formula, space group, system, method, remark, result, lab value
Pb₂SeTe, R3̄m, "(112̄0) surface plane, 9.0 Å thick film", DFT (PBE), -, surface energy σ 0.2 J m⁻², -
LaCuAl3, I4mm, "(100) surface, 8.5 Å film", DFT (PBEsol), -, mean nearest-neighbor separation 2.598 angstrom; height difference between the highest and lowest nuclei in the film 6.647 angstrom; shortest interatomic distance d_min 2.372 angstrom, -
ferroelectric TaLiO₃, -, "(112̄0) surface plane, 5.1 Å thick film", DFT (PBEsol), -, mean nearest-neighbor separation 1.867 angstrom; height difference between the highest and lowest nuclei in the film 4.785 angstrom; shortest interatomic distance d_min 1.810 angstrom, -
trigonal SrGe₂, -, "neutral native Sr interstitial, 27-atom supercell", DFT (PBE), -, maximum displacement of a host atom from its unrelaxed position 1.602 angstrom, -
Co3NiSi8, Pmmm, "Ge substituting for Si (next to 4 Co), 1 in 16", r2SCAN meta-GGA, -, substitution energy E_sub 0.8 eV, -
CuYOS, R3m, "(11-20) surface, 11.4 Å film", HSEsol, -, calculated minimum vertical band gap 2.591 eV, -
Nb4CN3, P-3m1, "neutral N vacancy (site 2 of 2), 32-atom cell, from the pure elements", PET-OMat-S (machine-learned potential), -, ΔE_f 2.1 eV, -
Zn₄MgO₅, I4/mmm, -, r²SCAN+D3(BJ)-ATM, doubtful: it includes the strain energy of another functional's geometry, heat of formation -1.8 eV per atom, -
NbTaP₄, Cm, "neutral P-on-Ta antisite defect, 36 atoms per supercell, pure elements as reference", DFT (PBEsol), -, ΔE_f 4.2 eV, -
AgNa₄Cl₅, C2/m, "Se incorporated on the Cl sublattice (site 3 of 3), on 1 of 15 sublattice sites", r2SCAN meta-GGA, -, total spin magnetic moment of the cell 0.999 μB; largest single-site spin moment (m_max) 0.249 μB, -
Ta₂O₅, Pmmn, "(010) surface plane, 13.1 Å thick film", r2SCAN meta-GGA, -, surface energy σ 0.8 J m⁻², -
Ta4MoWC2N4, Cm, -, DFT (PBEsol), -, electronic DOS in a window of about ±0.4 eV centered on the Fermi energy 0.124 states/eV per atom; mixing enthalpy with respect to Amm2 Ta₂WCN₂ and Amm2 Ta₂MoCN₂ -0.371 meV atom⁻¹, -
AlMnVB₂, Amm2, "(010) surface plane, 4.4 Å thick film", DFT (PBEsol), doubtful, electronic DOS in a window of about ±0.2 eV centered on the Fermi energy 1.212 states/eV per atom, -
RuSrO₃, Cmcm, "neutral Ru vacancy, 30-atom supercell", DFT (PBEsol), -, electronic DOS in a window of about ±0.4 eV centered on the Fermi energy 0.696 states/eV per atom, -
B₂CSe, R3m, -, rev-vdW-DF2, -, calculated minimum vertical band gap 2.882 eV, -
AlMg, Fd3̄m, "(001) surface plane, 4.2 Å thick film", AM05, doubtful, electronic DOS in a window of about ±0.2 eV centered on the Fermi energy 0.744 states/eV per atom, -
CdSrSbF, P4/nmm, "(100) surface plane, 6.6 Å thick film", DFT (PBEsol), -, VBM depth below vacuum 3.1 eV, -
NiAs-type CrSb, -, "(112̄0) surface plane, 4.0 Å thick film", DFT (PBEsol), -, magnetic moment 1.5 μB/atom, -
Mo₅B₂Si, Fmmm, "Ge incorporated on the Si sublattice, on 1 of 4 sublattice sites", PET-OMat-S (machine-learned potential), -, substitution energy E_sub 0.9 eV, -
W₂S₃Se, Pm, "2D form, 1 layer thick", rev-vdW-DF2, doubtful, VBM depth below vacuum 5.3 eV, -
zinc-blende AlP, F-43m, -, SCAN, -, calculated energy band gap 1.9 eV, "band gap 2.45 eV (300 K, indirect absorption edge)"
Ti₂ZrN₃, P3̄m1, "neutral H interstitial, 24 atoms per supercell, pure elements as reference", MACE-MPA-0 (machine-learned potential), -, ΔE_f 1.3 eV, -
GeSiO₄, C222₁, "P incorporated on the O sublattice (site 1 of 2), on 1 of 16 sublattice sites", HSE06@PBE, doubtful, calculated width of the largest electronic gap close to E_F 2.680 eV, -
TaCrTe₄, Pmn2₁, -, DFT-LDA, -, electronic DOS in a window of about ±0.4 eV centered on the Fermi energy 0.462 states/eV per atom; spin polarisation of the electronic states near the Fermi level -19.74 %; largest single-site spin moment (m_max) 2.885 μB, -
SnPb₄Se₅, R3̄m, "(112̄0) surface plane, 4.4 Å thick film", DFT (PBE), -, VBM depth below vacuum 4.7 eV, -
Fe2O3, R-3c, -, DFT (PBEsol), -, electronic DOS in a window of about ±0.2 eV centered on the Fermi energy 0.792 states/eV per atom; spin polarisation of the electronic states near the Fermi level -98.52 %; largest single-site spin moment (m_max) 0.939 μB, "Fe2O3 (α, R-3c): ordered moment 4.9 μB (for Fe, 4.2 K)"
Ag₃Ca₃As₂P, P6̄2m, -, DFT (PBEsol), -, atomic volume 20 Å³ per atom, -
SnPbSeTe, I-4m2, -, HSE03, -, calculated energy band gap 0.2 eV, -
Ag₃Ca₃SbP₂, P6̄2m, -, PET-MAD-S 1.6 (machine-learned potential), -, bulk modulus B 61 GPa, -
zinc-blende SiGe, F-43m, "neutral Ge-on-Si antisite, 32-atom cell", DFT-LDA, -, mean outward NN displacement Δr around the defect 0.037 angstrom; maximum displacement of a host atom from its unrelaxed position 0.037 angstrom, -
B₆N₅P, R3, "neutral B-on-P antisite defect, 48-atom supercell", HSE06@PBE, -, calculated width of the largest electronic gap close to E_F 3.120 eV; calculated HOMO-LUMO energy gap ΔE_HL 1.338 eV; total spin magnetic moment of the cell 2 μB; largest single-site spin moment (m_max) 0.188 μB, -
rocksalt InN, Fm3̄m, -, DFT (PBEsol), -, bulk modulus B 179 GPa, bulk modulus 170 GPa